compound  symmetry  functional  remark  calculated band gap [eV]  experiment
CaMg₄S₅  R3m, No. 160  HSE06+D3  -  3.63  -
Be₅TiN₄  Pmma, No. 51  HSE  -  1.64  -
Hf₄CdGaBi₂N₂  P6₃/mmc, No. 194  r²SCAN  -  0.00  -
ThSn₂GeO₈  I-42m, No. 121  r²SCAN  -  2.28  -
LaGeBO₅  P3₁, No. 144  HSE  -  6.09  -
PtS₂  P-3m1, No. 164  HSE06+D3  -  0.70  band gap = 0.7 eV (powder, quoted from Hulliger)
LiIrTeO₆  P-31c, No. 163  r²SCAN  -  0.00  -
BaZnSi  P-6m2, No. 187  r²SCAN  -  0.00  -
Cs₂Ba  P6₃/mmc, No. 194  HSE  -  0.00  -
Cd₂Nb₂O₇  Fd-3m, No. 227  r²SCAN  -  2.57  -
orthorhombic Sb2Se3  Pnma  HSE06+D3  -  0.99  band gap = 1.18 eV (298 K)
LiScU2O4Cl8  P-1  r2SCAN+rVV10  -  1.94  -
Co₈Mn₇CrS₁₆  P2, No. 3  HSE  -  1.28  -
Bi₂ZnTiMoO₉  C2, No. 5  r2SCAN+rVV10  -  2.33  -
SnMoO₄F₂  P-1, No. 2  HSE  -  3.45  -
hexagonal La2O3  P-3m1  DD-RSH-CAM with spin-orbit coupling  -  6.30  band gap = 5.5 eV (optical edge)
Cu₅S₃  P6₃/mmc, No. 194  GGA-PBEsol  -  0.00  -
Dy₅AsS₅  C2/m, No. 12  HSE  4f levels left out  0.00  -
In₂O₃  R-3, No. 148  HSE  -  2.54  In2O3 (bixbyite, Ia-3): optical gap = 3.71 eV
YO  R-3m, No. 166  r2SCAN+rVV10  -  0.00  -
fluorite-type MgF₂  Fm-3m, No. 225  HSE  -  8.78  MgF2 (P42/mnm): band gap = 12.2 eV
Hf2TeSe3  P-3m1  HSE  -  0.53  -
Mg₃(PO₄)₂  P2₁/c, No. 14  HSE  -  6.59  -
Be2MnN2  P-3m1  HSE  -  3.14  -